* TaMoS₄ (No. 12): PBE+D3(BJ) cell volume per atom 18.0 A^3/atom
* Cd₃Ag₃In₂ (No. 69): GGA-PBEsol cell volume per atom 19.5 A^3/atom
* alpha-tin (No. 227): WC cell volume per atom 35.5 A^3/atom [experiment: volume 34.19 Å³/atom (diffraction)]
* HfZr (P-6m2): PET-OMat-S (machine-learned potential) cell volume per atom 22.9 A^3/atom
* Pd3Pb (Pm-3m): MACE-MPA-0 (machine-learned potential) cell volume per atom 17.5 A^3/atom [experiment: volume 16.16 Å³/atom (diffraction)]
* aluminum trichloride (AlCl₃) (No. 12): r2SCAN+D3(BJ) cell volume per atom 21.9 A^3/atom [experiment: volume 22.09 Å³/atom (diffraction)]
* In₆Te₂SeS₃ (No. 8): PBE+D3(BJ) cell volume per atom 29.7 A^3/atom
* Ti₂SiO₆ (No. 5): rigid-ion Morse (force field) cell volume per atom 16.6 A^3/atom
* magnesium germanium nitride (MgGeN₂) (No. 156): PET-OMat-S (machine-learned potential) cell volume per atom 12.3 A^3/atom
* ordered K₀.₅Rb₀.₅YCdAs₂ (No. 8): PET-MAD-S 1.6 (machine-learned potential) cell volume per atom 27.2 A^3/atom
* MgZr₂O₅ (No. 63): GGA-PBEsol cell volume per atom 13.4 A^3/atom
* ordered LiCl₀.₇₅Br₀.₂₅ (No. 166): PET-OMat-S (machine-learned potential) cell volume per atom 18.0 A^3/atom
* ordered In₀.₅Ga₀.₅Se (No. 160): PET-MAD-S 1.6+D3(BJ) (machine-learned potential) cell volume per atom 26.7 A^3/atom
* SrPb₂Al₃Ge₃H₃ (No. 146): GGA-PBEsol cell volume per atom 18.7 A^3/atom
* ordered W₀.₅Mo₀.₅Se₂ (No. 12): PET-OMat-S+D3(BJ) (machine-learned potential) cell volume per atom 19.9 A^3/atom
* CaPbHfTiO₆ (No. 82): GGA-PBE cell volume per atom 12.8 A^3/atom